Computed values

WC gives Bi2O6PbTi (space group R32, rhombohedral) (at 6 GPa) a mean electron mass of 3.12 electron masses.
optB88-vdW predicts that a two-dimensional structure of Se4TiW has a work function of 5.70 eV.
GGA-PBEsol predicts that AlInO6Zn3 (space group R3m, rhombohedral) (at 2.5 GPa) has a lattice constant a of 3.280 Å, a lattice constant c of 41.49 Å, a density of 5.594 g/cm³, a mean distance to the nearest neighbour of 1.965 Å, a shortest distance from O to its first shell of neighbours of 1.919 Å and a longest distance from O to its first shell of neighbours of 2.154 Å.
GGA-PBEsol predicts that Hf3N8Si3 (space group P-6, hexagonal) has a mean electron mass of 0.43 electron masses.
WC predicts that Cd3Mg5Se8 (space group P222, orthorhombic) has a bulk modulus of 53 GPa.
optB88-vdW predicts that AsP3 (space group Cm, monoclinic) (remark: doubtful: the gap is so narrow that the bands may be crossed or inverted) has a computed band gap of 0.11 eV.
SevenNet-0 (machine-learned potential) gives Mo3N4Zr (space group P-3m1, trigonal) (remark: without LO-TO splitting) a top optical phonon of 672 cm⁻¹.
GFN1-xTB (tight binding) gives CGe2 (space group P-3m1, trigonal) a volume of 16.7 Å³ per atom.
DFT-LDA gives HfNbO8V2 (space group P2/m, monoclinic) (+1.5% biaxial strain in the (001) plane) a density of states within about 0.4 eV of the Fermi level of 0.559 states/eV per atom, a spin polarisation near the Fermi level of 83.48 %, a largest spin moment on one atom of 1.308 μB, an energy relative to the unstrained cell of 3.627 meV/atom and a mean in-plane stress, positive in tension of 3.981 GPa.
In experiments on unstrained Br6K2Pt (Fm-3m), the volume is 30.80 Å³/atom (diffraction). DFT-LDA gives antifluorite Br6K2Pt (-1.5% biaxial strain in the (001) plane) a volume of 27.3 Å³ per atom.
EAM (force field) gives NiPtAg6Cu8 (space group Pm) a volume of 14.2 Å³ per atom.
GGA-PBE predicts that NbO8TaY2 (space group P2, monoclinic) (+1.5% uniaxial strain along [010]) has a hole mass (harmonic mean over directions) of 1.984 m_e, an energy relative to the unstrained cell of 0.876 meV/atom and a uniaxial stress, positive in tension of 1.675 GPa.
PBE+D3(BJ) gives Au2Ga2SSe3 (space group P3m1) (remark: doubtful) a density of states at the Fermi level of 0.190 states/eV per atom.
HSE03 gives O2PbSeZr (space group P4/mmm, tetragonal) (at 7.5 GPa) a computed band gap of 1.22 eV.
PET-MAD-S 1.6 (machine-learned potential) gives BiCu (space group P63/mmc, hexagonal) (+2.4% uniaxial strain along [1-100]) a lowest optical phonon at the zone centre (negative if imaginary) of 53.17 cm⁻¹.
PET-OMat-S (machine-learned potential) gives MgCdS2 (space group P3m1) a volume of 24.6 Å³ per atom.
GGA-PBE predicts that LaNa2O4Y (space group C2/m, monoclinic) (-1% uniaxial strain along [100]) has a mean electron mass of 0.45 electron masses.
GGA-PBEsol gives Au2CoCu (space group C2/m, monoclinic) (at 3 GPa) a longest distance from Co to its first shell of neighbours of 2.791 Å and a change in volume of -1.629 %.
When BaTiO3 (tetragonal, P4mm) is measured, the band gap is 3.2 eV (approximate). GW (G0W0@PBE) predicts that rhombohedral BaTiO3 (space group R3m) has a computed band gap of 3.92 eV.
SevenNet-0+D3(BJ) (machine-learned potential) predicts that Ga2In2SSe3 (space group P3m1, trigonal) has a bulk modulus of 32 GPa.
HSE03 predicts that Cu2ClI (space group P3m1) has a computed band gap of 1.79 eV.
GGA-PBE predicts that a two-dimensional structure of MgO2Sn (+1% biaxial strain in its plane) has a mean electron mass of 0.89 electron masses.
MACE-MPA-0 (machine-learned potential) predicts that C8Ta7Zr (space group I4/mmm, tetragonal) (+2.4% biaxial strain in the (001) plane) has an energy relative to the unstrained cell of 30.66 meV/atom and a mean in-plane stress, positive in tension of 17.11 GPa.
PET-OMat-S (machine-learned potential) predicts that TiAs (space group P63/mmc) (+1% biaxial strain in the (0001) plane) has a volume of 17.6 Å³ per atom.